We ran PET-OMAD-S+D3(BJ) (machine-learned potential) on AsPS3 (space group C2/m) and found that its atomic volume is 17.8 A^3/atom.
We ran PET-OMat-S+D3(BJ) (machine-learned potential) on Mo2 S7 Se1 W2 (space group Cm, monoclinic) (ε_biax = +1% in the (100) plane) and found that its atomic volume is 18.1 A^3/atom.
We ran LDA on ordered Sn0.0625Ge0.0625Si0.875 (space group P-42m, tetragonal) and found that its atomic volume is 20.7 A^3/atom.
When W3ReS8 (space group P-6m2) is calculated with PBE+D3(BJ), the atomic volume is 17.3 A^3/atom.
We ran PBEsol on SrTiO3 (strontium titanate) (space group R3m, rhombohedral) and found that its atomic volume is 11.8 A^3/atom. In experiments on SrTiO3 (Pm-3m), the volume is 11.85 Å³/atom (diffraction).
When SrPbZrTiO6 (space group Pmm2) is calculated with PBE, the atomic volume is 13.9 A^3/atom.
We ran PET-OMat-S+D3(BJ) (machine-learned potential) on Rb2Pd3Se4 (space group Fddd) and found that its atomic volume is 26.2 A^3/atom.
When YRu3SnSi (space group P-6m2) is calculated with PBE, the atomic volume is 18.1 A^3/atom.
We ran PBE+D3 on SrLaGaO4 (strontium lanthanum gallate) (space group I4mm, tetragonal) (ε_biax = -0.75% in the (110) plane) and found that its atomic volume is 13.3 A^3/atom.
When Si4 Ti1 W1 (space group Amm2, orthorhombic) is calculated with PBEsol, the atomic volume is 13.8 A^3/atom.
When alpha-gallium nitride (+2% uniaxial deformation along [0001]) is calculated with PBE, the atomic volume is 12.1 A^3/atom. In experiments on unstrained GaN (P63mc), the volume is 11.52 Å³/atom (diffraction).
We ran PET-OMat-S (machine-learned potential) on Co1 Fe1 Ni1 Pt1 (space group Pm, monoclinic) (-2.25% uniaxial deformation along [100]) and found that its atomic volume is 12.4 A^3/atom.